L12 Ni3Mn [Pm-3m], (111)-plane biaxial strain: -0.5% / DFT (PBEsol) / volume: 11 Å³ per atom; vs experimental value: unstrained Ni3Mn (Pm-3m): volume = 11.60 Å³/atom (diffraction)
trigonal Al2NP [P3m1], (0001)-plane biaxial strain: +1% / AM05 / volume: 15 Å³ per atom
trigonal Al2Hf4CN [P-3m1] / DFT (LDA) / volume: 15 Å³ per atom
hexagonal Ni9Ca5P7 [P-6] / DFT (PBE) / volume: 15 Å³ per atom
cubic aluminum phosphide / GFN1-xTB (tight binding) / volume: 22 Å³ per atom
tetragonal Cu2Sc [I4/mmm], pressure: 10 GPa / DFT (r2SCAN) / volume: 14 Å³ per atom
β-cristobalite silica [Fd-3m] / DFT (PBEsol) / volume: 17 Å³ per atom; vs experimental value: volume = 15.04 Å³/atom (diffraction)
Rb2TeI6 [Fm-3m] / MACE-MPA-0 (machine-learned potential) / volume: 47 Å³ per atom